Calculated properties

Crystal & Space group & experimental value & Functional & Bulk modulus [GPa] \\
\hline
Li2PtO2 & #71 & - & r2SCAN meta-GGA & 103 \\
NiMn2O6 & P-31m & - & r²SCAN+U+rVV10 & 77 \\
CuSiO3 & #62 & - & r²SCAN+U & 51 \\
antipolar orthorhombic HfO2 & - & bulk modulus 220 GPa (at room temperature, by x-ray diffraction under pressure) & r2SCAN meta-GGA & 240 \\
Mn4Nb8O7 & #65 & - & r2SCAN meta-GGA & 188 \\
Ni3MnFeGaO8 & R3m & - & r²SCAN+U & 200 \\
BiRuTcO6 & #149 & - & r2SCAN meta-GGA & 145 \\
α-Zn3V2O8 & - & bulk modulus 120 GPa (kagome staircase, orthorhombic, XRD under pressure) & r2SCAN meta-GGA & 131 \\